Computed values

compound, space group, functional, ΔE_f [eV per atom], observed
C14 ZrAl2, P63/mmc, optB88-vdW, -0.5, formation enthalpy -162 kJ/mol (Knudsen effusion)